Task: estimate the r2SCAN+U result for BiMoNaO8Re (I-4).
Answer: average volume per atom 13.4 Å3/atom

Task: estimate the r2SCAN+rVV10 result for Te4VZr (P2/m).
Answer: average volume per atom 28.2 Å3/atom

Task: estimate the DFT-r2SCAN result for Cu2F5 (P-1).
Answer: average volume per atom 11.7 Å3/atom

Task: estimate the DFT-r2SCAN result for O12OsY6 (R-3).
Answer: average volume per atom 13.5 Å3/atom

Task: estimate the DFT-r2SCAN result for Dion–Jacobson layered perovskite BiNb2O7Rb.
Answer: average volume per atom 15.1 Å3/atom

Q: What does DFT-r2SCAN give for Sc5In6 (Immm)?
A: The average volume per atom is 23.4 Å3/atom.

When B2Cs2LaLiO6 (Pbcm) is measured, the volume is 15.85 Å³/atom (296 K, diffraction).
Task: estimate the DFT-r2SCAN result for B2Cs2LaLiO6 (Pbcm).
Answer: average volume per atom 15.9 Å3/atom

Task: estimate the DFT-r2SCAN result for Hf2PtV3 (R-3m).
Answer: average volume per atom 16.3 Å3/atom

Task: estimate the DFT-r2SCAN result for CuMg3Zn2 (Cmcm).
Answer: average volume per atom 17.2 Å3/atom

Task: estimate the DFT-r2SCAN result for clathrate-II CsNa2Si17.
Answer: average volume per atom 20.1 Å3/atom

Task: estimate the r2SCAN+rVV10 result for C16H10O5 (Pc).
Answer: average volume per atom 9.6 Å3/atom

Q: What does DFT-r2SCAN give for Cu3Ga4ScY2 (P-4m2)?
A: The average volume per atom is 18.1 Å3/atom.

Q: What does r2SCAN+U give for Ag2CuF6 (P21/c)?
A: The average volume per atom is 13.7 Å3/atom.

Q: What does r2SCAN+U+rVV10 give for CrI6LiRb2 (C2/m)?
A: The average volume per atom is 37.2 Å3/atom.

Task: estimate the r2SCAN+U result for Ca3ErO12Ti4 (Pm).
Answer: average volume per atom 11.2 Å3/atom

Q: What does r2SCAN+rVV10 give for NbS4Sc (C2/m)?
A: The average volume per atom is 21.1 Å3/atom.